Computed values

According to DFT (PBEsol), Fe6Pd5Ni [Immm] has a volume of 12.8 Å3/atom. At the PET-OMat-S (machine-learned potential) level, tetragonal YFeIn5 [P4/mmm, No. 123] (remark: not the ground state) shows a volume of 23.1 Å3/atom. According to rVV10, rhombohedral CB4Cl6O [R3m, No. 160] (pressure: 1 GPa) has a volume of 19.5 Å3/atom. As measured, CB4Cl6O (R3m) at ambient pressure has a volume of 22.69 Å³/atom (292 K, diffraction). According to MS-B86bl, CaRuFeGe2 [I-4m2] has a volume of 17.5 Å3/atom.